Computed values

formula & symmetry & case & method & remark & result & experimental value \\
\hline
CaMnCl4 & P2/c & - & r2SCAN+U+rVV10 & - & bulk modulus 41 GPa & - \\
VSbO4 & Pbcn & - & r²SCAN & - & energy of formation -2.0 eV/atom & - \\
GeSiS$_3$ & P2$_1$/c & - & HSE & - & calculated band gap 2.9 eV & - \\
HfV3C & Pnma & - & r²SCAN & - & shear modulus 109 GPa; Young's modulus 277 GPa & - \\
InGe & F-43m & - & r2SCAN+rVV10 & - & net moment 0.0 μB/atom & - \\
Al$_5$Sb$_3$Te$_3$ & Cm & - & r2SCAN+rVV10 & - & energy of formation -0.4 eV/atom & - \\
hexagonal perovskite Ba$_5$Nb$_4$O$_{15}$ & - & - & r²SCAN & - & volume 14 Å³/atom & volume = 14.28 Å³/atom (298 K, diffraction) \\
Ba$_3$Al$_2$N$_4$ & Pnna & - & r2SCAN+rVV10 & - & volume 17 Å³/atom & - \\
Li$_2$Ti$_6$O$_{13}$ (lithium hexatitanate) & C2/m & - & r²SCAN & - & energy of formation -3.2 eV/atom & - \\
NaLiBi & P-62m & - & r2SCAN+rVV10 & - & net moment 0.0 μB/atom & - \\
Lu$_3$NbO$_7$ & C222$_1$ & - & r²SCAN & - & volume 13 Å³/atom & - \\
In$_2$TeSe & P-6m2 & neutral Se vacancy ($\mathrm{V_{Se}}$), Se-rich chemical potentials & r²SCAN & - & defect formation energy 3.0 eV & - \\
Sc$_7$As$_3$ & I4/mcm & - & r²SCAN & - & energy of formation -1.0 eV/atom & - \\
BaPd$_3$Au$_2$ & Cmmm & slab: large & r²SCAN & −1.77 eV and −2.03 eV on other faces & adsorption energy of S by r2SCAN -2.46 eV & - \\
BaTa$_2$Nb$_2$O$_6$ & P4/mmm & - & RPA on RPBE's orbitals, for r2SCAN's lowest face & - & surface energy by the RPA 1.34 J/m² & - \\
CuMg$_8$Al$_{15}$O$_{32}$ & R-3m & - & HSE & - & calculated band gap 3.2 eV & - \\
Pr$_4$Cu$_3$Bi$_8$ & P-4m2 & - & r²SCAN & 4f levels left out & calculated band gap 0.0 eV & - \\
La3Pd5Si & Imma & (121) surface & r²SCAN & - & work function 3.0 eV & - \\
C$_6$H$_8$N$_4$S & P2$_1$/c & - & r2SCAN+rVV10 & - & density 1.50 g/cm³; energy above competing phases 116 meV/atom; cohesive energy 4.70 eV/atom & - \\
Nb$_{16}$CoRu$_8$B$_{16}$ & P1 & non-spin-polarized & r²SCAN & - & energy of formation -0.6 eV/atom & - \\
LiCoPO$_4$ (lithium cobalt(II) phosphate) & Pnma & - & r2SCAN+U & - & energy of formation -2.3 eV/atom & - \\
HfZr$_4$N$_6$ & C2/m & - & r²SCAN & - & net moment 0.0 μB/atom & - \\
SmInS3 & Pnma & - & HSE & 4f levels left out & calculated least direct gap 1.90 eV; calculated band gap with spin-orbit coupling 1.66 eV & - \\
Pt$_2$Si$_2$Sb & P6$_3$/mmc & neutral Pt vacancy ($\mathrm{V_{Pt}}$), Pt-rich chemical potentials & r²SCAN & - & defect formation energy 1.9 eV & - \\
Zn8Se7S & F-43m & - & r2SCAN+rVV10 & - & energy of formation -0.8 eV/atom & - \\
Ba$_3$(AsO$_4$)$_2$ (tribarium diarsenate) & R-3m & - & r2SCAN+rVV10 & - & volume 16 Å³/atom & volume = 15.63 Å³/atom (diffraction) \\
marcasite-type osmium diphosphide & Pnnm & - & r2SCAN+rVV10 & - & energy of formation -0.6 eV/atom & formation enthalpy = -31.5 kcal/mol, or -0.455 eV/atom (298 K) \\
HgCdO2 & C2/m & - & r²SCAN & - & calculated least direct gap's slope with the logarithm of the volume -2.18 eV & - \\
Sr2GaTaO6 & I4/m & (001) surface & HSE06, as a correction to r2SCAN+rVV10 & from the mean of two faces 2.2 eV apart; about 1.9 eV more on a face of like energy & ionisation energy by HSE06 6.04 eV; electron affinity by HSE06 0.32 eV & - \\
SiSe & Pnma & (100) surface & r2SCAN+rVV10 & - & semilocal ionisation energy 4.48 eV; semilocal electron affinity 4.33 eV & - \\
GeTa$_2$O$_6$ & Pnma & - & r²SCAN & - & volume 14 Å³/atom & - \\
MnRu$_3$ & P6$_3$/mmc & neutral Mn vacancy ($\mathrm{V_{Mn}}$), Mn-rich chemical potentials & r²SCAN & - & defect formation energy 3.0 eV & - \\